At the r2SCAN level, tetragonal ordered Ga₀.₆Al₀.₄As (I-4m2) (+1.5% strain applied along the [100] axis) shows a lattice constant c of 28.11 Å, a density of 4.608 g/cm³, a mean distance to the nearest neighbour of 2.457 Å, a shortest distance from Al to its first shell of neighbours of 2.454 Å, a longest distance from Al to its first shell of neighbours of 2.469 Å and a mean transverse strain of -0.347 %. According to MACE-MPA-0 (machine-learned potential), Lu6Bi2O (Fm-3m) has a longitudinal speed of sound in a polycrystal of 2.151 km/s, a transverse speed of sound in a polycrystal of 0.859 km/s and an elastic Debye temperature of 101.2 K. According to HSE06, epsilon-Au₃In (biaxially strained by +2.25% in the (001) plane) has a calculated band gap of 0.00 eV. According to PBEsol, rhombohedral Cu4 Mg1 Sn2 Sr1 (R-3m) has an energy of formation of -0.17 eV/atom. According to r2SCAN, tetragonal F4 Gd3 Te2 (I4/mmm) has an elastic constant C11 of 126.4 GPa, an elastic constant C12 of 57.25 GPa, an elastic constant C13 of 50.93 GPa, an elastic constant C33 of 78.71 GPa and an elastic constant C44 of -80.53 GPa. At the MACE-MPA-0 (machine-learned potential) level, monoclinic Co1 Ge1 Pt3 Si3 (Pm) (biaxially strained by -0.8% in the (010) plane) shows a volume of 14.7 Å³/atom. At the LDA level, tetragonal In3 Li1 P2 Te2 (P-4m2) shows an elastic Debye temperature of 200.0 K. According to LDA, monoclinic Cd6 S2 Se3 Te1 (Cm) (remark: doubtful: the gap is so narrow that the bands may be inverted) has a hole mass (harmonic mean over directions) of 0.119 m_e. According to WC, tetragonal Ru3 Ti5 (P4/mmm) has a calculated band gap of 0.00 eV. According to r2SCAN, D022-Mn₃Ga (I4/mmm) (remark: not the ground state) has an energy of formation of -0.04 eV/atom. At the HISS level, CaPb2S3 (P-3m1) shows a volume of 25.4 Å³/atom. According to PBEsol, trigonal Cs1 F6 Hg1 Sc1 (P312) (cell parameters taken from CsHgGaF₆) has a mean electron mass of 0.88 m_e. According to HSE06, trigonal Hg1 Mg5 S4 Se2 (P3m1) (biaxially strained by -3% in the (11-20) plane) has a strain normal to the (11-20) plane of 3.423 %. According to SevenNet-l3i5 (machine-learned potential), trigonal Au7 Zn2 (P-31m) has an elastic constant C44 of 18.64 GPa and a Poisson's ratio (Hill average) of 0.467. According to PET-OMat-S (machine-learned potential), hexagonal B4 Nb1 Sr1 (P6/mmm) has an energy of formation of -0.37 eV/atom. According to OFR2, Ni3Fe (I4/mmm) has a net moment of 1.17 μB/atom. When Ni3Fe (Cu3Au type, Pm-3m) is measured, the saturation moment per atom is 1.2 μB (0 K, ordered state). According to MS2, orthorhombic As1 Ga1 O4 (C222₁) has a volume of 14.6 Å³/atom. Experiment gives As1 Ga1 O4 (P3121) a volume of 13.63 Å³/atom (293 K, diffraction). According to TASK, tetragonal ordered MgS₀.₈Te₀.₂ (I-4) has an onset of strong absorption (10 per μm) of 5.666 eV, a reflectance at 589 nm of 9.844 %, a refractive index at 589 nm of 1.914, an extinction coefficient at 589 nm of 0.000, a refractive index at 193 nm of 2.819 and an extinction coefficient at 193 nm of 0.376. At the r2SCAN level, CaFe2B2 (I4/mmm) shows a density of states within about 0.4 eV of the Fermi level of 0.457 states/eV per atom, a shear modulus (Hill average) of 66.06 GPa, a Young's modulus (Hill average) of 160.7 GPa, a highest zone-centre vibration of the computed cell of 624.4 cm⁻¹, a largest spin moment on one atom of 1.292 μB and an orbital moment of the most magnetic element of 0.019 μB. According to TASK, rhombohedral F6 Hg1 Pt1 (R-3) has a calculated smallest direct gap of 2.544 eV. According to MS-PBEl, Zr2Ti3Ge4 (P21/c) (at 8 GPa) has a density of states within about 0.4 eV of the Fermi level of 0.560 states/eV per atom. According to TASK, YAgSe2 (R-3m) (remark: doubtful) has a hole mass (harmonic mean over directions) of 0.357 m_e. According to SevenNet-0 (machine-learned potential), orthorhombic Au1 Ba1 La1 Te3 (Cmcm) (remark: without LO-TO splitting) has a top optical phonon of 116 cm-1. At the HSE06+D3(BJ) level, orthorhombic Br1 Cl1 F1 H3 Pb1 (Pnma) shows a volume of 21.1 Å³/atom.